Computed values

| compound | space group | case | functional | result | measured |
|---|---|---|---|---|---|
| TiP4 | C2/m | on the lattice of VP4 | DFT-PBEsol | electrical resistivity at 300 K 18.4 micro-ohm cm | - |
| rhombohedral MgAgCl<sub>3</sub> | R-3 | - | DFT-PBEsol | formation energy from the elements -1.32 eV per atom | - |
| monoclinic TiZr<sub>5</sub> | C2/m | - | DFT-PBEsol | lowest ω<sub>opt</sub>(Γ) (< 0 if imaginary) -42.71 cm^-1 | - |
| orthorhombic ordered In<sub>0.25</sub>Al<sub>0.75</sub>Sb | Pmm2 | -1.6% [100] uniaxial strain | vdW-DF2 | atomic volume 33.6 Å³ per atom | - |
| rhombohedral Nb<sub>2</sub>AuC | R3m | - | DFT-HSE06 | density of states N(E) averaged over approximately E<sub>F</sub> ± 0.2 eV 0.547 states/eV per atom; mean Fermi speed 4.874 10⁵ m/s | - |
| YMn2Si2 | Fmmm | - | DFT-PBEsol | density of states N(E) averaged over approximately E<sub>F</sub> ± 0.4 eV 0.616 states/eV per atom; spin polarisation near the Fermi level -5.95 %; largest local spin magnetic moment μ<sub>spin</sub> 1.748 Bohr magnetons | YMn2Si2 (I4/mmm): ordered moment = 2.4 μB (for Mn, 80 K, neutron powder diffraction) |
| trigonal PtPbPO<sub>6</sub> | P312 | - | r2SCAN+rVV10 | density of states N(E) averaged over approximately E<sub>F</sub> ± 0.2 eV 0.428 states/eV per atom | - |
| rhombohedral LISe | R-3m | - | v2-sregTM | calculated bandgap 1.19 eV | LiInSe2 (Pna21): band gap = 2.83 eV (300 K, UV-vis-NIR transmission) |